First-principles data

Q: What does PBE+SOC give for a sheet of SnO?
A: The E$_{vac}$ − E$_{CBM}$ is 2.4 eV.

Task: estimate the hybrid DFT (HSE06) result for a sheet of BiSbS3 (on the lattice of BiSbSe3).
Answer: calculated bandgap energy 1.1 eV

Q: What does DFT (PBEsol) give for Si$_{3}$P$_{4}$ (space group I$\bar{4}$3d) (remark: doubtful: it includes the strain energy of another functional's geometry)?
A: The formation enthalpy is 0.0 eV/atom.

Q: What does rSCAN give for CuGaAsCl (space group I212121)?
A: The calculated E$_{g}$^dir is 0.622 eV.

Task: estimate the DFT (r2SCAN) result for Cr2CoGa (space group Fm-3m).
Answer: net magnetization 1.8 μB per atom

Task: estimate the PW91 result for kesterite-type Cu$_{2}$ZnSnSe$_{4}$.
Answer: calculated bandgap energy 0.0 eV
Measurements on Cu2ZnSnSe4 (I-4) find a band gap of 1.05 eV (single crystal, electrolyte electroreflectance).

Task: estimate the HSEsol result for rubidium sodium lead chloride (RbNaPb$_{2}$Cl$_{6}$) (space group P4/mmm).
Answer: calculated E$_{g}$^dir 2.227 eV

Q: What does DFT (r2SCAN) give for intermetallic MnAl (space group Pm$\bar{3}$m) (applied [110]–[001] shear of +3%)?
A: The density of electronic states g(E) within roughly 0.2 eV on either side of the Fermi level is 0.514 states/eV per atom, the mean Fermi speed is 5.447 10⁵ m/s, the spin polarisation of the electronic states near the Fermi level is -42.62 % and the max. atomic spin moment m$_{s}$ is 3.350 μB.
Experimentally, unstrained MnAl (τ, P4/mmm) has an ordered moment of 1.94 μB (for Mn).

Q: What does MACE-MPA-0 (machine-learned potential) give for rutile TiO$_{2}$ (space group P4$_{2}$/mnm)?
A: The arithmetic mean of the Voigt and Reuss shear moduli is 103.6 GPa, the aggregate Young's modulus Y (VRH) is 264.8 GPa, the structural energy difference relative to the C2/m form is 34.53 meV/atom and the Voigt-Reuss-Hill Poisson ratio ν$_{VRH}$ is 0.278.
Experimentally, TiO2 (P42/mnm) has a shear modulus of 108.1 GPa (rutile), a Young's modulus of 282 GPa (rutile, polycrystal, 298 K) and a Poisson's ratio of 0.27 (rutile).

Task: estimate the rSCAN result for silver gallium aluminum oxide (Ag$_{2}$GaAlO$_{4}$) (space group C2/m).
Answer: electron effective mass 0.28 m₀

Q: What does DFT-LDA give for In$_{2}$GaNAs$_{2}$ (space group P3m1) (4.5 GPa)?
A: The atomic volume is 20 Å3/atom.

Task: estimate the PET-OMat-S (machine-learned potential) result for sodium mercury iodide (Na$_{2}$HgI$_{4}$) (space group I$\bar{4}$) (under biaxial strain of -1% in the (001) plane).
Answer: atomic volume 46 Å3/atom

Task: estimate the DFT (PBEsol) result for gold palladium antimonide (Au$_{3}$PdSb) (space group P2/m).
Answer: formation enthalpy 0.0 eV/atom

Q: What does DFT (r2SCAN) give for bismuth gallium oxide (BiGaO$_{3}$) (space group I4/mcm) (lattice parameters set to BiAlO$_{3}$ values)?
A: The electron effective mass is 0.25 m₀.

Task: estimate the DFT (PBEsol) result for ZnHgSTe (space group Pmm2).
Answer: atomic volume 26 Å3/atom

Q: What does DFT (PBE) give for cubic Laves phase CaRh$_{2}$ (7.5 GPa) (remark: without LO-TO splitting)?
A: The highest optical phonon frequency at Γ is 286 cm-1.

Task: estimate the DFT-LDA result for silver lithium bismuth antimonide (Ag$_{2}$Li$_{4}$BiSb) (space group P4/nmm) (uniaxial strain ε = -1% along [100]).
Answer: density of electronic states g(E) within roughly 0.4 eV on either side of the Fermi level 0.167 states/eV per atom, strain-induced change in total energy 0.443 meV/atom and uniaxial stress σ (positive in tension) -0.750 GPa

Task: estimate the optB88-vdW result for LuGa2AlS6 (space group R3).
Answer: hole effective mass (harmonic mean over directions) 1.041 m₀

Q: What does DFT (PBE) give for barium hafnium aluminum oxide (Ba$_{3}$Hf$_{3}$Al$_{2}$O$_{2}$) (space group P$\bar{4}$m2)?
A: The density of electronic states g(E) within roughly 0.2 eV on either side of the Fermi level is 0.531 states/eV per atom.

Q: What does DFT (PBEsol) give for anti-Ruddlesden-Popper Ca$_{4}$Sb$_{2}$O (space group I4/mmm)?
A: The electron effective mass is 0.20 m₀.

Task: estimate the r²SCAN+rVV10 result for strontium ruthenium iron oxide (Sr$_{2}$RuFeO$_{6}$) (space group P4/mmm).
Answer: density of electronic states g(E) within roughly 0.2 eV on either side of the Fermi level 0.169 states/eV per atom, spin polarisation of the electronic states near the Fermi level -31.94 % and max. atomic spin moment m$_{s}$ 3.606 μB

Q: What does DFT (r2SCAN) give for barium hydride (BaH$_{2}$) (space group P4$_{2}$/mnm)?
A: The calculated E$_{g}$^dir is 2.285 eV.

Q: What does PET-MAD-S 1.6 (machine-learned potential) give for tantalum molybdenum nitride (TaMo$_{5}$N$_{6}$) (space group C2/m) (under uniaxial strain of +2.4% in the [010] direction, other dimensions fixed)?
A: The strain-induced change in total energy is 7.263 meV/atom and the uniaxial stress σ (positive in tension) is 9.527 GPa.

Task: estimate the DFT (PBEsol) result for BaCaVO4 (space group I4mm).
Answer: density 5.265 g/cm^3, mean nearest-neighbor separation 2.099 angstrom, unit cell dimension a 3.811 angstrom, c 12.70 angstrom and avg. NN distance at the Ba site (9 neighbors) 2.700 angstrom

Task: estimate the DFT (PBEsol) result for magnesium zinc selenide (MgZnSe$_{2}$) (space group Cm) (under uniaxial strain of +2.4% in the [001] direction, other dimensions fixed).
Answer: hole effective mass (harmonic mean over directions) 0.350 m₀, strain-induced change in total energy 3.368 meV/atom and uniaxial stress σ (positive in tension) 1.943 GPa

Task: estimate the revPBE result for Ti2V2Si3Ge (space group Pm) (+2% uniaxial strain along [010]).
Answer: density of electronic states g(E) within roughly 0.2 eV on either side of the Fermi level 0.720 states/eV per atom

Q: What does DFT (PBE) give for lanthanum manganese aluminum oxide (La$_{2}$MnAlO$_{6}$) (space group P4/mmm)?
A: The calculated bandgap energy is 0.0 eV.

Task: estimate the MACE-MPA-0 (machine-learned potential) result for magnesium zinc oxide (MgZn$_{4}$O$_{5}$) (space group Cm) (under biaxial strain of -3.6% in the (100) plane).
Answer: strain-induced change in total energy 18.84 meV/atom and mean in-plane stress (negative in compression) -6.620 GPa

Q: What does r²SCAN+rVV10 give for marcasite-type RuAs$_{2}$ (space group Pnnm)?
A: The Θ$_{D}$ (elastic) is 491.8 K.

Q: What does DFT (PBEsol) give for intermetallic NaSn$_{2}$ (space group Fd$\bar{3}$m)?
A: The atomic volume is 29 Å3/atom.
As measured, NaSn2 (C2/m) has a volume of 28.91 Å³/atom (150 K, diffraction).

Q: What does optB88-vdW give for Hf$_{3}$Si$_{3}$N$_{8}$ (space group P$\bar{6}$)?
A: The hole effective mass (harmonic mean over directions) is 3.212 m₀.

Q: What does EAM (force field) give for intermetallic FeCo$_{3}$ (space group Pmm2) (under biaxial strain of -1% in the (001) plane)?
A: The strain-induced change in total energy is 1.628 meV/atom and the mean in-plane stress (negative in compression) is -2.535 GPa.